First-principles data

When SnGeSi4O12 [C2] (-2.4% biaxial strain in the (001) plane, other dimensions held) is calculated with HSE06@PBE, the calculated band gap is 5.63 eV. We ran DFT-PBEsol on ordered Ga₁.₅Al₀.₅NP [Cmm2] (+3.6% (001) biaxial strain, out-of-plane dimension fixed) and found that its mean distance to the nearest neighbour is 2.121 Å, its shortest distance from N to its first shell of neighbours is 1.997 Å and its longest distance from N to its first shell of neighbours is 2.114 Å. When NaBiTi2O6 [R3] (+1.6% uniaxial strain along [0001]) is calculated with DFT-HSE06, the calculated smallest direct gap is 4.252 eV. Experiment gives unstrained Bi0.5Na0.5TiO3 (rhombohedral perovskite, R3c) a band gap of 3.3 eV. We ran revPBE on Ag₂PbTiO₄ [P3̄m1] (4 GPa) and found that its density of states within about 0.2 eV of the Fermi level is 0.490 states/eV per atom, its spin polarisation near the Fermi level is 50.83 % and its largest spin moment on one atom is 0.673 μB. When SnPtS4 [P2/m] (at 4 GPa) is calculated with vdW-DF-cx, the volume is 18.6 Å³/atom. We ran PBE+D3(BJ) on ZrPtP₂Cl₂ [Pm] (+0.5% uniaxial strain parallel to [100]) and found that its energy relative to the unstrained cell is 0.112 meV/atom and its uniaxial stress, positive in tension is 0.343 GPa. We ran GW (G0W0 from PBE) on ordered Sc₀.₅Ga₀.₅N [R3̄m] and found that its calculated band gap is 2.64 eV. We ran DFT-PBE on MoSnS₄ [P3̄m1] (remark: doubtful: it includes the strain energy of another functional's geometry) and found that its formation energy is -0.36 eV/atom.